Calculated properties

crystal, symmetry, system, experiment, functional, remark, calculated band gap E_g [eV]
ordered Si0.4Ge0.6, R-3m, -, "Si0.4Ge0.6 (alloy, amorphous): optical gap = 1.53 eV (film, hydrogenated (about 10 at.% H), E04 gap (absorption 10^4 cm-1), photothermal deflection spectroscopy)", LDA, -, 0.27
Rh10SnPb, C2/m, -, -, r2SCAN+SOC, -, 0.00
Ti2VGe2Si4, C222, -, -, rVV10, -, 0.00
CsScTe2, P6_3/mmc, -, -, HSEsol, -, 1.49
RbZn4P2Bi, R-3m, on the lattice of RbCd4P2Bi, -, HSE, -, 0.00
Al5N2As2Sb, R3m, -, -, rSCAN, -, 0.00
RbZnBiF6, P312, -, -, HSE, -, 5.84
Hf4ZrS6Se4, P3m1, -, -, optB88-vdW, -, 0.59
KLaSe2, R-3m, -, -, HISS, -, 3.34
LaInGe, C2/m, -, -, HSE, -, 0.00
Ba4Sr2Te3S3, Cm, -, -, SOGGA11-X, -, 4.14
Zr3TiTe8, R-3m, -, -, LDA, -, 0.00
In2GaAlAs4, R3m, -, -, HSE, -, 0.79
ordered ZnS0.2Se0.8, R3m, -, "ZnS0.2Se0.8 (P63mc): band gap = 2.84 eV (nanostructure, UV-vis absorption edge)", r²SCAN, -, 1.89
AuScS2, R-3m, -, -, HSE, -, 2.17
ScNiCuAl, F-43m, -, -, SCAN, -, 0.00
Au2Ag8InSb, C2/m, at 5 GPa, -, HSE12, -, 0.00
LaLuV2O8, I-4m2, -, -, HSE, -, 4.47
2H-GaP, -, -1.5% biaxial strain in the (11-20) plane, "GaP (wurtzite, P63mc): band gap = 2.13 eV (nanostructure, 4 K)", LDA, -, 1.03
ferroelectric NaNO2, -, at 10 GPa, "NaNO2 (Imm2) at ambient pressure: optical gap = 3.14 eV (293.15 K, optical absorption edge)", HSE06@PBE, -, 4.03
Ag3GaP2O8, C2/m, on the lattice of Na3GaP2O8, -, MGGAC, -, 2.10
Nb2TiC3, Immm, -, -, HSE, -, 0.00
Fr2Tl3InCl6, Amm2, -, -, HSE, "doubtful: the cells may differ in a second way, such as a distortion that only some of them made, so their differences needn't come from the stated change", 3.41
Y4CNS2, P2/m, -, -, HSE, -, 0.00